DFT results

Within r2SCAN, Mo$_2$AsP in P-6m2 is found to have an E$_f$ of -0.49 eV atom⁻¹. WHfN$_2$ in P-6m2 (at the lattice parameters of WMoN$_2$) was studied in PBEsol (remark: doubtful), where its intraband plasma energy for polarisation parallel to the c axis equals 1.143 eV and its bulk resistivity × MFP, c direction equals 109.9 10⁻¹⁶ Ω m². GaAlN$_2$ in P3m1 (biaxially strained by -1.2% in the (0001) plane) was studied in RPBE, where its harmonic average of the effective mass of holes over crystal directions equals 0.582 m₀, its E$_{strain}$ equals 4.483 meV atom⁻¹ and its average in-plane normal stress (+ tensile, − compressive) equals -5.199 GPa. 3C-silicon carbide in F-43m (biaxially strained by -2.4% in the (001) plane) was studied in revTPSS, where its E$_{strain}$ equals 16.88 meV atom⁻¹ and its average in-plane normal stress (+ tensile, − compressive) equals -11.18 GPa. hcp Hf in P63/mmc was studied in PBEsol, where its atomic volume equals 21.5 Å³ per atom. When it is measured, the volume is 22.35 Å³/atom (diffraction). Within PBEsol, vacancy-ordered double perovskite Cs2WCl6 in Fm-3m is found to have a bulk modulus K of 12 GPa. C15 ZrMo2 in Fd-3m (at 2.5 GPa) was studied in PBEsol, where its unit-cell edge length a equals 7.500 Å, its density equals 8.914 g/cm³, its average nearest-neighbor distance equals 2.804 Å, its minimum distance from Mo to its nearest neighbors equals 2.652 Å, its distance from Mo to its farthest first-shell neighbor equals 2.652 Å and its dilatation ΔV/V equals -1.184 %. In the lab, ZrMo2 (C15 Laves, Fd-3m) at ambient pressure shows a density of 8605 kg/m³ (polycrystal, theoretical density from lattice constant, XRD). In the lab, ZrMo2 (C15, Fd-3m) at ambient pressure shows a = 7.6 Å. Within PBEsol, ZrTaC$_2$ in P-6m2 is found to have an E$_f$ of -0.70 eV atom⁻¹. Within r2SCAN, Cu2O in Pn-3m (at 8 GPa) is found to have an atomic volume of 12.2 Å³ per atom. As measured, Cu2O (Pn-3m) at ambient pressure has a volume of 12.96 Å³/atom (diffraction). TaAs2 in C2/m was studied in PBEsol (remark: without LO-TO splitting), where its maximum zone-center phonon frequency (no LO-TO splitting) equals 279 cm^-1. Experiment gives TaAs2 (C2/m) a highest zone-centre phonon of 286.3 cm⁻¹ (monoclinic, single crystal, 10 K, polarized Raman scattering). Within PBEsol, zinc-blende gallium nitride is found to have a Poisson's ratio (Voigt–Reuss–Hill average) of 0.262, a speed of sound (longitudinal, polycrystalline) of 7.342 km/s, a shear sound speed (polycrystalline) of 4.170 km/s and a Debye temperature (elastic) of 613.9 K. In experiments on GaN (P63mc), the Poisson's ratio is 0.18 (single crystal, 298 K), the longitudinal speed of sound is 7.8 km/s (from the single-crystal elastic constants) and the transverse speed of sound is 4.444 km/s (single crystal, average of measured single-crystal elastic constants). In experiments on GaN (wurtzite, P63mc), the Debye temperature is 600 K. Within PBEsol, LaAgPb$_2$ in P4/nmm (at the lattice parameters of LaAgSb$_2$) is found to have a N(E) within ~0.2 eV of E$_F$ of 0.556 states/eV per atom. B2 CoAl in Pm-3m (+1% uniaxial strain along [001]) was studied in SevenNet-l3i5 (machine-learned potential), where its E$_{strain}$ equals 0.541 meV atom⁻¹ and its longitudinal stress in uniaxial tension (+) or compression (−) equals 1.482 GPa. TiAgIr$_2$ in P4/mmm was studied in LDA, where its E$_f$ equals -0.34 eV atom⁻¹. Ga$_3$P$_2$Sb in P3m1 (at the lattice parameters of Ga$_3$P$_2$As) was studied in vdW-DF2, where its calculated energy gap equals 0.00 eV. When Ga3P2Sb (alloy, F-43m) is measured, the band gap is 1.65 eV (film). Within PW91+SOC, SrPt$_2$ in Fd-3m is found to have a N(E) within ~0.2 eV of E$_F$ of 0.663 states/eV per atom. Within PBEsol, YInN$_2$ in P3m1 is found to have an E$_f$ of -0.82 eV atom⁻¹. L12 ScPt$_3$ was studied in MACE-MPA-0 (machine-learned potential), where its atomic volume equals 16.3 Å³ per atom. When ScPt3 (Pm-3m) is measured, the volume is 15.50 Å³/atom (diffraction). niobium phosphide (NbP) in P-6m2 was studied in r2SCAN, where its atomic volume equals 16.0 Å³ per atom. Within PBEsol, RuCoGa$_2$ in P4/mmm is found to have an E$_f$ of -0.32 eV atom⁻¹. delta-hafnium nitride was studied in PW91, where its N(E) within ~0.2 eV of E$_F$ equals 0.304 states/eV per atom, its ⟨v$_F$⟩ equals 10.89 10⁵ m/s, its unscreened plasma energy averaged over polarisation directions equals 9.290 eV and its ρ × λ (directional average) equals 6.501 10⁻¹⁶ Ω m². When HfN (Fm-3m) is measured, the plasma energy is 8.01 eV (film, 295 K, Drude-Lorentz fit to published optical spectra). alpha-beryllium sulfate (biaxially strained by +2.4% in the (001) plane) was studied in GLLB-SC (remark: doubtful), where its harmonic average of the effective mass of holes over crystal directions equals 7.617 m₀. Within PBEsol, NiAs-type palladium antimonide (biaxially strained by +1% in the (0001) plane) is found to have an atomic volume of 20.4 Å³ per atom. When unstrained PdSb (P63/mmc) is measured, the volume is 20.10 Å³/atom (diffraction). cubic aluminum antimonide (at a pressure of 2 GPa) was studied in PBEsol, where its unit-cell edge length a equals 6.085 Å, its density equals 4.384 g/cm³, its average nearest-neighbor distance equals 2.635 Å, its minimum distance from Al to its nearest neighbors equals 2.635 Å, its distance from Al to its farthest first-shell neighbor equals 2.635 Å and its dilatation ΔV/V equals -3.386 %. In experiments on AlSb (sphalerite, F-43m) at ambient pressure, a = 6.136 Å (298 K). In experiments on AlSb (zincblende, F-43m) at ambient pressure, the density is 4.22 g/cm³.